[r²SCAN] HgZn3Te4 [P3m1]: lattice constant a = 4.387 Å, lattice constant c = 14.51 Å, density = 6.228 g/cm³, mean distance to the nearest neighbour = 2.672 Å, shortest distance from Zn to its first shell of neighbours = 2.644 Å, longest distance from Zn to its first shell of neighbours = 2.678 Å
[rev-vdW-DF2] TiMo3Se3Te5 [P3m1], +1.5% biaxial strain in the (0001) plane: lattice constant a = 3.540 Å, lattice constant c = 26.83 Å, density = 6.904 g/cm³, mean distance to the nearest neighbour = 2.657 Å, shortest distance from Mo to its first shell of neighbours = 2.578 Å, longest distance from Mo to its first shell of neighbours = 2.748 Å
[GGA-PBEsol] YSc2InN4 [P2/m]: lattice constant a = 5.619 Å, lattice constant b = 3.273 Å, lattice constant c = 5.687 Å, density = 5.903 g/cm³, mean distance to the nearest neighbour = 2.272 Å, β of the conventional cell = 109.9 °
[r²SCAN] Ge8S3Se5 [C2/m]: lattice constant a = 13.54 Å, lattice constant b = 7.817 Å, lattice constant c = 6.781 Å, density = 5.258 g/cm³, mean distance to the nearest neighbour = 2.743 Å, β of the conventional cell = 109.4 °
[GGA-PBE] rutile NbO2 [P42/mnm]: lattice constant a = 4.952 Å, lattice constant c = 2.912 Å, density = 5.811 g/cm³, mean distance to the nearest neighbour = 2.025 Å; vs experimental value: a = 4.846, c = 3.031 Å (rutile, high-temperature form), density 5.9 g/cm³ (rutile type)
[GGA-PBEsol] VNbSiN [R3m], at 1.5 GPa: lattice constant a = 2.975 Å, lattice constant c = 19.21 Å, density = 6.294 g/cm³, mean distance to the nearest neighbour = 2.178 Å
[GGA-PBE] Pb3Se2Te [Immm], -1.6% uniaxial strain along [010]: lattice constant a = 4.479 Å, lattice constant b = 6.257 Å, lattice constant c = 13.45 Å, density = 7.990 g/cm³, mean distance to the nearest neighbour = 3.112 Å, shortest distance from Pb to its first shell of neighbours = 3.103 Å
[GGA-PBEsol] high-temperature LaIr2Si2, uniaxial strain ε = -1% along [001]: lattice constant a = 4.188 Å, lattice constant c = 9.820 Å, density = 11.17 g/cm³, mean distance to the nearest neighbour = 2.576 Å, shortest distance from La to its first shell of neighbours = 3.180 Å, longest distance from La to its first shell of neighbours = 3.271 Å; vs experimental value: unstrained LaIr2Si2 (P4/nmm): a = 4.187, c = 9.938 Å (powder XRD)
[GGA-PBEsol] Pd3Bi2Se2 [C2/m]: lattice constant a = 11.70 Å, lattice constant b = 8.398 Å, lattice constant c = 8.386 Å, density = 9.952 g/cm³, mean distance to the nearest neighbour = 2.562 Å, β of the conventional cell = 133.5 °; vs experimental value: a = 11.748, b = 8.433, c = 8.422 Å (293 K, X-ray powder diffraction, on the paper's own axes)
[GGA-PBE] InGa3N4 [Pm], -2% uniaxial strain along [010]: lattice constant a = 5.401 Å, lattice constant b = 3.235 Å, lattice constant c = 5.790 Å, density = 6.238 g/cm³, mean distance to the nearest neighbour = 1.980 Å, shortest distance from Ga to its first shell of neighbours = 1.922 Å
[GGA-PBEsol] TaZr2NbO8 [P-4m2], at a pressure of 7.5 GPa: lattice constant a = 3.531 Å, lattice constant c = 9.929 Å, density = 7.840 g/cm³, mean distance to the nearest neighbour = 2.066 Å, shortest distance from Zr to its first shell of neighbours = 2.069 Å, longest distance from Zr to its first shell of neighbours = 2.301 Å
[DFT-LDA] InGaPAs [R3m]: lattice constant a = 4.035 Å, lattice constant c = 19.96 Å, density = 5.140 g/cm³, mean distance to the nearest neighbour = 2.448 Å, shortest distance from P to its first shell of neighbours = 2.430 Å, longest distance from P to its first shell of neighbours = 2.524 Å
[r²SCAN] LaLuAl2O6 [R32], (0001) in-plane biaxial strain of +1.2%: lattice constant a = 5.367 Å, lattice constant c = 12.79 Å, density = 7.243 g/cm³, mean distance to the nearest neighbour = 1.994 Å, shortest distance from O to its first shell of neighbours = 1.898 Å, longest distance from O to its first shell of neighbours = 1.931 Å
[GGA-PBEsol] NiCu [P4/nmm]: lattice constant a = 2.478 Å, lattice constant c = 7.044 Å, density = 9.382 g/cm³, mean distance to the nearest neighbour = 2.451 Å
[r²SCAN] Sc2Cd3SnO8 [Cm], uniaxial strain ε = +1% along [001]: lattice constant a = 18.36 Å, lattice constant b = 3.351 Å, lattice constant c = 6.443 Å, density = 5.712 g/cm³, mean distance to the nearest neighbour = 2.085 Å, shortest distance from O to its first shell of neighbours = 1.980 Å
[r²SCAN] defect chalcopyrite HgGa2Se4: lattice constant a = 5.811 Å, lattice constant c = 10.85 Å, density = 5.947 g/cm³, mean distance to the nearest neighbour = 2.460 Å, shortest distance from Ga to its first shell of neighbours = 2.423 Å, longest distance from Ga to its first shell of neighbours = 2.427 Å; vs experimental value: a = 5.715, c = 10.78 Å (defect chalcopyrite, 298 K), density 6.18 g/cm³ (defect chalcopyrite)
[PBE+D3(BJ)] WMoTe4 [P21/m]: lattice constant a = 6.297 Å, lattice constant b = 3.484 Å, lattice constant c = 13.41 Å, density = 8.938 g/cm³, mean distance to the nearest neighbour = 2.737 Å, β of the conventional cell = 93.51 °
[GGA-PBE] MgSiO3 [C2/m], uniaxial strain ε = +2.25% along [010]: lattice constant a = 12.67 Å, lattice constant b = 2.985 Å, lattice constant c = 5.629 Å, density = 3.182 g/cm³, mean distance to the nearest neighbour = 1.717 Å, shortest distance from O to its first shell of neighbours = 1.605 Å; vs experimental value: unstrained MgSiO3 (phase not stated): density 3.19 g/cm³ (monoclinic)
[GGA-PBEsol] In4AlP5 [Cm], uniaxial strain ε = -1.5% along [010]: lattice constant a = 13.60 Å, lattice constant b = 4.037 Å, lattice constant c = 10.06 Å, density = 4.413 g/cm³, mean distance to the nearest neighbour = 2.467 Å, shortest distance from P to its first shell of neighbours = 2.369 Å
[GGA-PBE] AuCuSn2 [Pnnm]: lattice constant a = 5.330 Å, lattice constant b = 7.407 Å, lattice constant c = 4.391 Å, density = 9.541 g/cm³, mean distance to the nearest neighbour = 2.721 Å, shortest distance from Au to its first shell of neighbours = 2.665 Å
[GGA-PBEsol] GaAlNP [Pmm2]: lattice constant a = 3.488 Å, lattice constant b = 3.530 Å, lattice constant c = 4.895 Å, density = 3.903 g/cm³, mean distance to the nearest neighbour = 2.063 Å, shortest distance from Al to its first shell of neighbours = 1.960 Å
[PBE+D3(BJ)] Mo3ReS8 [Pmm2], (010) in-plane biaxial strain of -1%: lattice constant a = 3.102 Å, lattice constant b = 12.10 Å, lattice constant c = 5.395 Å, density = 5.989 g/cm³, mean distance to the nearest neighbour = 2.388 Å, shortest distance from Mo to its first shell of neighbours = 2.391 Å
[GGA-PBEsol] FeCoMnNi [Pmmm], +2% uniaxial strain along [100]: lattice constant a = 3.522 Å, lattice constant b = 3.436 Å, lattice constant c = 3.450 Å, density = 9.086 g/cm³, mean distance to the nearest neighbour = 2.434 Å, shortest distance from Co to its first shell of neighbours = 2.434 Å
[GGA-PBEsol] Mn3NiN [P-4m2], (001) in-plane biaxial strain of -1.2%: lattice constant a = 3.705 Å, lattice constant c = 3.745 Å, density = 7.672 g/cm³, mean distance to the nearest neighbour = 1.997 Å, shortest distance from Mn to its first shell of neighbours = 1.857 Å, longest distance from Mn to its first shell of neighbours = 1.873 Å
[PBE+U] Cd3Mn2O5 [P-1]: lattice constant a = 4.689 Å, lattice constant b = 5.705 Å, lattice constant c = 5.741 Å
[GGA-PBEsol] In5N2P2As [I-4m2], +2% biaxial strain in the (001) plane: lattice constant a = 4.023 Å, lattice constant c = 26.85 Å, density = 5.648 g/cm³, mean distance to the nearest neighbour = 2.370 Å, shortest distance from P to its first shell of neighbours = 2.515 Å, longest distance from P to its first shell of neighbours = 2.516 Å
[PBE+U] CuCr2Se2O10 [C2/m]: lattice constant a = 9.243 Å, lattice constant b = 6.090 Å, lattice constant c = 9.253 Å, β of the conventional cell = 116.2 °
[r²SCAN] Cu2InGaO4 [C2/m], uniaxial strain ε = -1% along [001]: lattice constant a = 11.63 Å, lattice constant b = 3.138 Å, lattice constant c = 5.410 Å, density = 6.386 g/cm³, mean distance to the nearest neighbour = 1.895 Å, shortest distance from Ga to its first shell of neighbours = 1.970 Å
[GGA-PBEsol] CdZnS2 [P3m1], (0001) in-plane biaxial strain of +0.5%: lattice constant a = 3.957 Å, lattice constant c = 13.01 Å, density = 4.553 g/cm³, mean distance to the nearest neighbour = 2.392 Å, shortest distance from S to its first shell of neighbours = 2.316 Å, longest distance from S to its first shell of neighbours = 2.516 Å
[GGA-PBEsol] Cs2Au2Br3Cl3 [Fmm2]: lattice constant a = 10.71 Å, lattice constant b = 10.92 Å, lattice constant c = 10.67 Å, density = 5.353 g/cm³, mean distance to the nearest neighbour = 2.656 Å
[GGA-PBEsol] Ta3C2 [P63/mmc]: lattice constant a = 3.119 Å, lattice constant c = 15.50 Å, density = 14.41 g/cm³, mean distance to the nearest neighbour = 2.161 Å
[r²SCAN] Ba3Ti2SnO9 [Cmm2]: lattice constant a = 5.696 Å, lattice constant b = 17.09 Å, lattice constant c = 4.122 Å, density = 6.375 g/cm³, mean distance to the nearest neighbour = 2.119 Å, shortest distance from O to its first shell of neighbours = 1.835 Å